With WC, we obtain for the CrIrGa2(110) surface (Fm-3m) (10.7 Å thick layer) a density of states within about 0.2 eV of the Fermi level of 0.423 states/eV per atom, a spin polarisation near the Fermi level of -4.23 % and a largest spin moment on one atom of 2.968 μB.
With TASK, we obtain for Cu substituting for Ni in Li2NiO3 (C2/m) (1 in 8) a net spin moment of the cell of 0.983 μB and a largest spin moment on one atom of 0.413 μB.
Calculations on TlPS3 (Immm) with DFT (r2SCAN) yield a computed band gap of 2.02 eV.
Calculations on the MnCo3(100) surface (I4/mmm) (8.6 Å thick layer) with DFT (r2SCAN) (remark: doubtful: it includes the strain energy of another functional's geometry) yield a surface energy of 1.92 J/m2.
Calculations on the (001) surface of Pt4Cu5 (I4/mmm) (5.7 Å film) with r2SCAN+SOC yield a work function of 5.23 eV.
Calculations on RhAlIn2 (Pnma) with DFT (PBEsol) yield a volume of 19.1 Å³/atom.
Calculations on mercury substituting for aluminum (Hg(Al)) in MgAg6Al (P4/mmm) (sublattice concentration 1/4) with optPBE-vdW yield a density of states within about 0.4 eV of the Fermi level of 0.287 states/eV per atom.
With MACE-MPA-0 (machine-learned potential), we obtain for the calcium tungstate(100) surface (I41/amd) (11.0 Å thick layer) a surface energy of 0.36 J/m2.
Calculations on a neutral vacant hydrogen site (Va(H)) in RbGaBiH (P3m1) (36-atom cell, chemical potentials of the pure elements) with hybrid DFT (HSE06) (remark: doubtful: it includes the strain energy of another functional's geometry) yield a defect formation energy of 0.79 eV.
Calculations on the (11-20) surface of CaPdZnGa (R3m) (6.5 Å film) with DFT (r2SCAN) yield a density of states within about 0.2 eV of the Fermi level of 0.426 states/eV per atom.
With DFT (r2SCAN), we obtain for a neutral vacant platinum site (Va(Pt)) (site 4 of 5) in TiPt12Sn3 (P4/mmm) (supercell size: 32 atoms) a mean outward shift of the defect site's first shell of neighbours of -0.044 Å and a largest shift of a host atom of 0.147 Å.
With DFT (PBEsol), we obtain for a thin (110)-oriented layer of Hf2MnRh (roughly 9 Å in thickness, outermost Mn sites occupied by Cu) a work function of 4.08 eV.
Calculations on neutral antisite antimony on the titanium sublattice (Sb(Ti)) (site 1 of 2) in Ti4SiC2Sb (P-6m2) (32-atom cell, chemical potentials of the pure elements) with BEEF-vdW yield a defect formation energy of 5.01 eV.
Calculations on chrome carbide (Cmcm) with TM yield a density of states within about 0.4 eV of the Fermi level of 0.789 states/eV per atom.
Calculations on a neutral cobalt interstitial (Co(i)) in SrRhCoO6 (P312) (27-atom cell, chemical potentials of the pure elements) with TM (remark: doubtful: it includes the strain energy of another functional's geometry) yield a defect formation energy of -4.03 eV.
Calculations on WSeS (C2/m) with PET-OMat-S+D3(BJ) (machine-learned potential) yield an energy of mixing from WSe2 and WS2 in the P63/mmc structure of -2.696 meV/atom.
With PET-OMAD-S (machine-learned potential), we obtain for the GeSi5C2(11-20) surface (P3m1) (8.4 Å thick layer) a surface energy of 0.68 J/m2.
With rMS-RPBEl, we obtain for the (110) surface of FePd2Au (P4/mmm) (5.9 Å film) a work function of 4.71 eV.
Calculations on AgSi2Bi3 (Cc) with DFT (r2SCAN) yield a density of 6.893 g/cm³, a mean distance to the nearest neighbour of 2.701 Å, a lattice constant a of 7.693 Å, a lattice constant b of 13.57 Å, a lattice constant c of 7.659 Å and a β of the conventional cell of 107.6 °.
Calculations on YZr5In6 (Immm) with DFT (PBEsol) yield an energy of formation of -0.39 eV/atom.
Calculations on a neutral vacant lanthanum site (Va(La)) in KLaGeS4 (P21) (supercell size: 28 atoms) with hybrid DFT (HSE06) yield a computed widest gap near the Fermi level of 2.936 eV, a computed gap between filled and empty levels of 0.000 eV, a net spin moment of the cell of 1 μB and a largest spin moment on one atom of 0.134 μB. As measured, undoped KLaGeS4 (P21) has a band gap of 3.34 eV.
With DFT (PBEsol), we obtain for the Ti2V2W3(10-11) surface (R-3m) (11.2 Å thick layer) a net moment of 0.15 μB/atom.
Calculations on Br substituting for S in YPd3S4 (Pm-3n) (1 in 16) with DFT (r2SCAN) yield a lattice constant a of 6.711 Å, a mean distance from the doped site to its 3 nearest neighbours of 2.506 Å and a change in volume per atom of 1.643 %.
With HSE03, we obtain for the (100) surface of LaHfNbN3 (P21/m) (5.6 Å film) a computed band gap of 0.00 eV.